ordered PbS₀.₅Se₀.₅ [#141], pressure: 2 GPa
functional: HSE03
theoretical minimum direct energy gap: 0.545 eV
lab value: PbS0.5Se0.5 (alloy, Fm-3m) at ambient pressure: band gap 0.33 eV (300 K)

AlIn₂P₂As [#156], (0001) plane strained biaxially by +1%, remaining dimensions unchanged
functional: RS-DDH
theoretical minimum direct energy gap: 1.450 eV

Sr₂TlKBr₆ [#146]
functional: B3PW91
theoretical minimum direct energy gap: 5.643 eV

GaAlLu₂N₄ [#12]
functional: LDA
theoretical minimum direct energy gap: 1.554 eV

AlScY₂S₆ [#146]
functional: HSE06
theoretical minimum direct energy gap: 3.214 eV
harmonic average of the effective mass of holes over crystal directions: 0.510 m_e

Ca₂SrS₃ [#164]
functional: M11
theoretical minimum direct energy gap: 8.775 eV

tellurium dioxide (TeO₂) [#5]
functional: HISS
theoretical minimum direct energy gap: 4.956 eV
lab value: TeO2 (alpha-TeO2 (paratellurite), P41212): smallest direct gap 3.79 eV (powder, diffuse reflectance spectroscopy)

LiNbS3 [R3c]
functional: r2SCAN0
theoretical minimum direct energy gap: 2.524 eV